Computed values

At the optB86b-vdW level, Nb₂CAs MAX phase (P6₃/mmc) shows a lattice constant a of 3.325 Å and a lattice constant c of 11.928 Å. Measurements on it find a = 3.31, c = 11.9 Å (MAX phase).
According to revTPSS, FeGa3 (P42/mnm) has a lattice constant a of 6.178 Å and a lattice constant c of 6.420 Å. As measured, it has a = 6.265, c = 6.557 Å (powder X-ray diffraction with Si internal standard).
At the PBEsol level, Ba₂InSbSe₅ (Cmc2₁) shows a volume of 29 Å³ per atom. In experiments on it, the volume is 29.56 Å³/atom (153 K, diffraction).
According to LDA, witherite (BaCO₃) (Pnma) has a volume of 14 Å³ per atom. Experiment gives it a volume of 15.23 Å³/atom (298 K, diffraction).
At the PBE0 level, scheelite-type EuWO₄ shows a static dielectric constant of 10. When EuWO4 (I41/a) is measured, the static permittivity is 7.3 (scheelite type, at 450 kHz).
According to B3LYP, Na2WO4 (Fd-3m) has a formation energy of -2.4 eV per atom. Experiment gives it a formation enthalpy of -1544.7 kJ/mol, or -2.2872 eV/atom (single crystal, 298.15 K, solution calorimetry).
At the PBE level, MnAl₂O₄ spinel (Fd3̄m) shows a volume of 10 Å³ per atom.
At the B3LYP level, alpha-MoO₃ (Pnma) (remark: it relaxed far from the starting structure) shows a highest phonon at Γ with LO-TO splitting of 1074 cm⁻¹.
According to r2SCAN+rVV10, CsGdZnTe₃ (Cmcm) (remark: in its own antiferromagnetic order) has a net magnetic moment of 0.0 μB per atom.
According to revPBE, CaZn₂ (Imma) has an elastic constant C33 of 61.2 GPa, an elastic constant C44 of 21.0 GPa and an elastic constant C66 of 15.3 GPa.
At the PBE0 level, BiMg₂VO₆ (Pnma) shows an electronic permittivity of 3.55.
At the BLYP level, Sr₂CuO₂Cl₂ (I4/mmm) shows a net magnetic moment of 0.0 μB per atom.
According to PBE, GaAs has a formation energy of -0.3 eV per atom. In the lab, it shows a formation enthalpy of -71 kJ/mol (298 K).
At the B3LYP level, kagome Fe3Sn2 (R-3m) shows a spin moment of Fe of 2.96 μB. In the lab, Fe3Sn2 (R-3m) shows an ordered moment of 2.02 μB (rhombohedral, for Fe, 4.2 K).
At the HSEsol level, beta-tungsten oxide (W₁₀O₂₉) shows a spin moment of W of 0.00 μB.
At the HSE06 level, Cd₂SiO₄ (Fddd) shows a bulk modulus of 123 GPa. Measurements on it find a bulk modulus of 119.2 GPa (single crystal, 298 K, single-crystal X-ray diffraction in a diamond-anvil cell to 9.51 GPa).